Compound  Symmetry  Theory  Result  experimental value
KB3C  Pnma  r²SCAN  E_form 0.11 eV/atom  -
CoI2  I-42d  r2SCAN+rVV10  average volume per atom 35.0 Å³ per atom  -
BiOF  C2/m  HSE06  calculated Eg^dir 4.73 eV; crystallographic density Dx 7.77 g/cm³; E_compound − E_competing phases 14 meV atom⁻¹  BiOF (P4/nmm): band gap = 3.64 eV (optical gap); BiOF (zavaritskite, P4/nmm): density = 9.21 g/cm³ (calculated from X-ray cell)
K3Au3Sb2  R-3m  PBE  calculated Eg^dir 1.11 eV  -
Cs2AuAs  Cmcm  r²SCAN  crystallographic density Dx 6.04 g/cm³; E_compound − E_competing phases -126 meV atom⁻¹; energy of cohesion 2.53 eV/atom  -
Zn2CoMnO4  Pc  r2SCAN+U+rVV10  energy lowering from the most stable collinear to a spiral spin structure 0.6 meV per magnetic atom  -
CsAgCd2Te3  P42/mmc  r2SCAN+rVV10  calculated energy gap 0.56 eV  -
Ba3P14  C2  r2SCAN+rVV10  average volume per atom 27.7 Å³ per atom  Ba3P14 (P21/c): volume = 24.94 Å³/atom (diffraction)